Calculated properties

* Mo2CrN3 in Cmc21, +2.4% biaxial strain in the (001) plane: DFT-PBEsol volume 9.5 Å³/atom
* CoPd3Cu2Sn6 in P-3m1: DFT (LDA) volume 18.2 Å³/atom
* PbSO4 in Pmn21: DFT-PBE volume 15.8 Å³/atom
* wurtzite ZnS in P63mc, -1.5% uniaxial strain along [1-100]: DFT-PBE volume 20.1 Å³/atom; vs measured: unstrained ZnS (P63mc): volume = 19.81 Å³/atom (diffraction)
* Cd4HgZnS6 in Cm: SevenNet-0 (machine-learned potential) volume 25.3 Å³/atom
* In4AsN3 in P-43m: PET-MAD-S 1.6 (machine-learned potential) volume 18.3 Å³/atom
* RbOs2O6 beta-pyrochlore, +2% biaxial strain in the (001) plane: DFT-PBEsol volume 14.7 Å³/atom; vs measured: unstrained RbOs2O6 (Fd-3m): volume = 14.34 Å³/atom (2 K, diffraction)
* YTaO4 in P-4m2: DFT (r2SCAN) volume 11.4 Å³/atom; vs measured: YTaO4 (P2/c): volume = 12.21 Å³/atom (diffraction)
* ScYAl2O6 in P4/mmm: DFT (LDA) volume 9.5 Å³/atom
* β-Mg2Si: DFT (LDA) volume 20.4 Å³/atom; vs measured: volume = 21.34 Å³/atom (diffraction)
* AlYO3 in P3m1: DFT (r2SCAN) volume 12.2 Å³/atom; vs measured: AlYO3 (P63/mmc): volume = 12.34 Å³/atom (diffraction)
* TiNbCu2 in Pmm2: DFT-PBE volume 14.9 Å³/atom
* CdPt3 in Pm-3m: r²SCAN+rVV10 volume 16.0 Å³/atom
* RhTe2 in Pa-3: DFT-PBEsol volume 22.1 Å³/atom; vs measured: volume = 22.27 Å³/atom (diffraction)
* Ta4CN in P31m, +1% biaxial strain in the (0001) plane: DFT-PBEsol volume 13.5 Å³/atom
* TiCuSn in P63mc: MACE-MPA-0 (machine-learned potential) volume 17.1 Å³/atom
* Ga3Al2InSb6 in Cm: DFT-PBEsol volume 23.5 Å³/atom
* ordered Cd0.5Zn0.5S0.75Se0.25 in P3m1: PBE+D3(BJ) volume 22.7 Å³/atom
* monoclinic InSe: DFT (LDA) volume 24.9 Å³/atom
* HfW3O8 in C2/m: DFT-PBE volume 11.7 Å³/atom
* InAlP2 in R3m, +2.4% uniaxial strain along [11-20]: r²SCAN+rVV10 volume 23.1 Å³/atom
* ordered Zr0.5Ti0.5VN2 in P2/m, +1.2% biaxial strain in the (001) plane: DFT-PBE (remark: doubtful) volume 10.0 Å³/atom
* Ba2FeNbO6 in P4/mmm: MACE-MPA-0 (machine-learned potential) volume 14.0 Å³/atom
* SnC in R-3m: DFT (LDA) volume 16.1 Å³/atom
* ordered Sc0.25Al0.75N in Pm-3m, +3% uniaxial strain along [110]: DFT (LDA) volume 9.1 Å³/atom
* ordered Ga1.5Al0.5O3 in R3, -3% biaxial strain in the (0001) plane: DFT-PBE volume 9.4 Å³/atom
* MgMnSeTe in Pmm2: PET-OMat-S (machine-learned potential) (remark: not the ground state) volume 29.5 Å³/atom
* hexagonal close-packed Li: MEAM (force field) volume 21.3 Å³/atom; vs measured: volume = 21.34 Å³/atom (78 K, diffraction)
* rock-salt NiO: DFT-PBEsol (remark: doubtful) volume 8.6 Å³/atom; vs measured: volume = 9.12 Å³/atom (diffraction)
* ordered In0.5Al0.5GaS3 in Cm, +1.5% uniaxial strain along [010]: PET-OMat-S (machine-learned potential) volume 21.0 Å³/atom
* BiSbSe2I2 in Pmn21, -2.25% biaxial strain in the (010) plane: PET-OMat-S+D3(BJ) (machine-learned potential) volume 30.3 Å³/atom
* MoReSe4 in Cm: DFT (LDA) volume 19.6 Å³/atom